Simulation summary

1. 2H-MoSe2: r2SCAN+D3 polycrystalline shear modulus G 36.0 GPa, polycrystalline Young's modulus E 87.6 GPa, isotropic Poisson's ratio 0.217, elastic modulus C11 186 GPa, elastic modulus C12 45.7 GPa, elastic modulus C13 11.4 GPa [lab value: C11 191 GPa (single crystal, micro-Brillouin light scattering), C12 49 GPa (single crystal, micro-Brillouin light scattering)]
2. rock-salt BaO (Fm-3m), on the r2SCAN structure: AFQMC binding energy per atom relative to free atoms 5.12 eV atom⁻¹ [lab value: cohesive energy 233.3 kcal/mol (experimental atomization energy per formula unit)]
3. matlockite-type BaClF (P4/nmm): r2SCAN0 E_f -3.72 eV atom⁻¹
4. CaC2-type KO2: rVV10 magnetic moment 0.33 μB/atom
5. PtGd (#62): PBE E_f -1.22 eV atom⁻¹ [lab value: formation enthalpy -218.6 kJ/mol (powder, direct synthesis calorimetry)]
6. rock-salt AgCl: PBE+D3 (remark: of the electrons alone, at long wavelengths) refraction index 2.27, n_max − n_min 0.000 [lab value: refractive index 2]
7. filled skutterudite Ru4CeP12, structure from r2SCAN relaxation: HISS theoretical bandgap energy 0.23 eV [lab value: band gap 0.09 eV (filled skutterudite, resistivity)]
8. rock-salt CaSe (#225): r2SCAN0 (remark: of the electrons alone, at long wavelengths) refraction index 2.16, n_max − n_min 0.000 [lab value: refractive index 2.274 (B1, at 589 nm)]
9. Na5Al3F14 (P4/mnc): r2SCAN+D4 unit-cell parameter a 6.937 Å, cell parameter along the c axis 10.338 Å [lab value: a = 7.01, c = 10.41 Å (chiolite)]
10. La10OSe14 (#142): PBE+D3 theoretical bandgap energy 1.51 eV
11. LiNbO3-type TaLiO3: SCAN mean atomic volume 10.4 Å^3/atom [lab value: volume 10.57 Å³/atom (293 K, diffraction)]
12. orthorhombic perovskite ZrBaS3, after r2SCAN+rVV10 structural relaxation: LC-ωPBE theoretical E_g^dir 6.33 eV [lab value: band gap 1.92 eV (single crystal, 295 K, band-to-band photoluminescence)]
13. Pt3Li2B (#212): AM05 E_f -0.53 eV atom⁻¹
14. Au2Ti (#139): AM05 unit-cell parameter a 3.408 Å, cell parameter along the c axis 8.453 Å [lab value: a = 3.419 Å]
15. ZrO2 (#137): HSEsol ε_∞ 4.80 [lab value: electronic permittivity 4.9 (tetragonal, orientation average)]
16. AuI (P42/ncm): PBE unit-cell parameter a 4.641 Å, cell parameter along the c axis 14.664 Å [lab value: a = 4.35 Å (AuI type, tetragonal)]
17. H3PO4 (#14): r2SCAN+D4 unit-cell parameter a 5.673 Å, lattice parameter b 4.761 Å, cell parameter along the c axis 11.424 Å, unit-cell angle β 94.95 degrees
18. orthorhombic GaLaO3 (#62): PBE+D3 elastic modulus C33 295 GPa, elastic modulus C44 91.8 GPa, elastic modulus C66 95.9 GPa
19. W10O29 (#10): HSE06 site-resolved spin magnetic moment of W 0.00 Bohr magnetons
20. Rh2S3 (Pbcn): LDA unit-cell parameter a 8.363 Å, lattice parameter b 5.925 Å, cell parameter along the c axis 6.055 Å [lab value: a = 8.462, b = 5.985, c = 6.138 Å (diffraction, on the paper's own axes)]
21. CaSi2B2O8 (Pnma): PBE+D3 static dielectric constant κ 7.4 [lab value: static permittivity 6.74 (by parallel-plate capacitance, on a single crystal)]
22. AuSe (#12): r2SCAN0 unit-cell parameter a 9.046 Å, lattice parameter b 3.658 Å, cell parameter along the c axis 6.329 Å, unit-cell angle β 103.48 degrees [lab value: a = 8.355, b = 3.663, c = 6.262 Å (X-ray diffraction, on the paper's own axes)]
23. rutile-type IrO2: HSE06+D3 magnetic moment 0.31 μB/atom
24. AuCdCsS2 (#67): PBEsol mean atomic volume 27.5 Å^3/atom [lab value: volume 27.93 Å³/atom (diffraction)]
25. VMgLiO4 (#63): PBE+U ε_∞ 3.57
26. CuHgSe2O6 (#14): r2SCAN unit-cell parameter a 7.568 Å, lattice parameter b 10.494 Å, cell parameter along the c axis 7.494 Å, unit-cell angle β 94.72 degrees
27. FeNbSb (#216): r2SCAN+D4 polycrystalline shear modulus G 90.8 GPa, polycrystalline Young's modulus E 234 GPa, isotropic Poisson's ratio 0.287, elastic modulus C11 348 GPa, elastic modulus C12 99.5 GPa, elastic modulus C13 99.5 GPa
28. Sn2LiAs2 (#166): HSE06+D3 mean atomic volume 21.8 Å^3/atom
29. magnesite (MgCO3) (#167): revTPSS mean atomic volume 9.4 Å^3/atom [lab value: volume 9.29 Å³/atom (diffraction)]
30. Li2SO4·H2O (P21), on the r2SCAN structure: G0W0@HSE06 theoretical E_g^dir 10.24 eV
31. pyrochlore Y2Ti2O7 (Fd-3m): BEEF-vdW B_0 180 GPa [lab value: bulk modulus 170.7 GPa (single crystal, resonant ultrasound spectroscopy)]
32. Mo3Al2O12 (#14): LDA theoretical bandgap energy 3.90 eV